DFT results

When a Nb_{Hf} center in AlHf (P4/mmm, no. 123) (x_Nb = 6.25%) is calculated with r2SCAN meta-GGA, the a-axis length is 2.976 Å, the unit-cell edge length c is 4.160 Å, the ⟨d⟩ from the doped site to its 12 NNs is 2.934 Å and the relative change in mean atomic volume is -0.578 %. We ran HSE06+D3(BJ) on WMo2Si6 (C222) and found that its calculated minimum vertical band gap is 1.067 eV. When a neutral Pb vacancy in TaPbS2 (P63/mmc) (32-atom cell) is calculated with DFT (PBEsol) (remark: doubtful), the density of electronic states g(E) within roughly 0.4 eV on either side of the Fermi level is 0.375 states/eV per atom. We ran HSE06 hybrid DFT on a (010)-oriented surface of PdSeS (P2_1/c, no. 14) (8.5 Å thick film) and found that its calculated band-gap energy is 0.6 eV. When bulk PdSeS (alloy, Pbca) is measured, the band gap is 0.65 eV. We ran r2SCAN meta-GGA on Pb3Si3N8 (C2, no. 5) and found that its density of electronic states g(E) within roughly 0.4 eV on either side of the Fermi level is 0.027 states/eV per atom. When a Ta_{Zr} center in C16 NiZr2 (1 of 16 replaced) is calculated with DFT (PBE), the a-axis length is 6.485 Å, the unit-cell edge length c is 5.206 Å, the ⟨d⟩ from the doped site to its 15 NNs is 3.120 Å and the relative change in mean atomic volume is -1.115 %. We ran DFT (PBE) on a neutral W vacancy (next to 3 Se and 3 Te) in W2SeTe3 (P3m1) (24-atom cell) and found that its calculated highest occupied to lowest unoccupied eigenvalue gap is 0.000 eV. When Nb3AsP2 (Cm, no. 8) is calculated with MACE-MPA-0 (machine-learned potential), the formation enthalpy is -0.9 eV per atom. When the (110) surface of Li3Sb (Fm-3m) (13.9 Å film) is calculated with TPSS, the ionization potential is 3.9 eV. As measured, Li3Sb (α, Na3As type, P63/mmc) has an ionisation energy of 3.9 eV (photoemissive threshold). When SnGe3F8 (C2, no. 5) is calculated with PET-MAD-S 1.6 (machine-learned potential), the formation enthalpy is -2.3 eV per atom. We ran PET-OMat-S (machine-learned potential) on a (10-10)-oriented surface of InAl2N3 (P-3m1, no. 164) (10.5 Å thick film) and found that its surface formation energy is 2.6 J/m^2. We ran r2SCAN meta-GGA on a N_{i}^{0} center in AlSc3YN5 (R3m, no. 160) (cell size N_atoms = 30) and found that its largest atomic shift in the host crystal is 0.656 Å. We ran DFT-LDA on a Nb_{Hf} center in TiZr3HfN5 (R3m, no. 160) (1 of 4 replaced) and found that its density of electronic states g(E) within roughly 0.4 eV on either side of the Fermi level is 0.330 states/eV per atom. We ran DFT (PBEsol) on PdPtSi2 (Pmc2_1, no. 26) and found that its V/N is 15 Å³/atom. When a (010)-oriented surface of GeSiO4 (Cmmm, no. 65) (6.1 Å thick film) is calculated with HSE06@PBE, the calculated minimum vertical band gap is 4.372 eV. When a (100)-oriented surface of AlFe2B2 MAB phase (8.7 Å thick film) is calculated with DFT (PBEsol), the net magnetization is 0.4 μB/atom. When a Ge_{Si}^{0} center (site 1 of 2) in SnGeSi2O8 (Cmm2, no. 35) (24-atom supercell, elemental reference states) is calculated with MACE-MPA-0 (machine-learned potential), the ΔE_f is 2.8 eV. We ran DFT (PBE) on Ni2MgO4 (I4_1/a, no. 88) and found that its density of electronic states g(E) within roughly 0.4 eV on either side of the Fermi level is 0.410 states/eV per atom, its electron spin polarization in an energy window around E_F is 90.50 % and its largest local spin magnetic moment μ_spin is 0.781 Bohr magnetons. When the (10-10) surface of Zr2NbN3 (P-3m1) (11.1 Å film) is calculated with DFT (PBE), the surface formation energy is 2.3 J/m^2. When TiTaSi2 (P-6m2) is calculated with DFT (PBEsol), the Debye temperature from elastic constants is 393.4 K. We ran DFT (PBEsol) on the (100) surface of GaAlN2 (Pmn21) (7.9 Å film) and found that its nearest-neighbor distance averaged over all atoms is 1.857 Å, its slab thickness d between the centres of the outermost atoms is 6.383 Å and its shortest interatomic contact is 1.790 Å. We ran rev-vdW-DF2 on a (100)-oriented surface of body-centered tetragonal In (8.4 Å thick film) and found that its surface formation energy is 0.5 J/m^2. In the lab, In (I4/mmm) shows a mean surface energy of 0.674 J/m² (high temperature, near melting point). When the (11-20) surface of LiFeSSe (P3m1) (5.3 Å film) is calculated with r2SCAN meta-GGA (remark: doubtful), the E_vac − E_F is 5.0 eV. We ran DFT (PBEsol) on CuAu-type PtNi (remark: doubtful) and found that its net magnetization is 0.5 μB/atom. Experimentally, Ni0.5Pt0.5 (alloy, Fm-3m) has a saturation moment per atom of 0.22 μB (average moment per atom). We ran HSE06@PBE on SnCdMgGeO6 (R3, no. 146) and found that its calculated band-gap energy is 3.2 eV. When a Li_{Cu} center in Cu (1 of 27 replaced) is calculated with LDA (VWN) (remark: doubtful: the k-mesh, or the interpolation on it, may be too coarse), the density of electronic states g(E) within roughly 0.4 eV on either side of the Fermi level is 0.300 states/eV per atom. We ran HSE06@PBE on a 2D form of paraguanajuatite (Bi2Se3) (2L) and found that its calculated minimum vertical band gap is 0.993 eV. In experiments on Bi2Se3 (tetradymite-type, 6 quintuple layers, R-3m), the optical gap is 0.5 eV (few layers, film, 6 layers, optical absorption). We ran DFT (PBEsol) on Li8In4AlGaAs2 (C2/m) and found that its mean interatomic distance between gallium and its 14 nearest neighbouring atoms is 2.994 Å and its mean interatomic distance between aluminum and its 14 nearest neighbouring atoms is 2.998 Å. When an As_{Si} center (next to 1 Si and 3 Sn) in SnSi2 (P-3m1, no. 164) (1 of 16 replaced) is calculated with DFT (PBE), the a-axis length is 4.171 Å, the unit-cell edge length c is 10.12 Å, the ⟨d⟩ from the doped site to its 4 NNs is 2.620 Å and the relative change in mean atomic volume is 0.646 %. When a (11-20)-oriented surface of Pb2SSe (R-3m, no. 166) (8.5 Å thick film) is calculated with HSE06@PBE, the calculated band-gap energy is 1.7 eV. When bulk PbS0.5Se0.5 (alloy, Fm-3m) is measured, the band gap is 0.33 eV (300 K). When RuSbS (P2_1/c, no. 14) is calculated with MACE-MPA-0 (machine-learned potential), the formation enthalpy is -0.4 eV per atom. When the (111) surface of diamond cubic Si (Fd-3m) (15.7 Å film, hydrogen-capped) is calculated with HSE06 hybrid DFT, the ionization potential is 5.1 eV.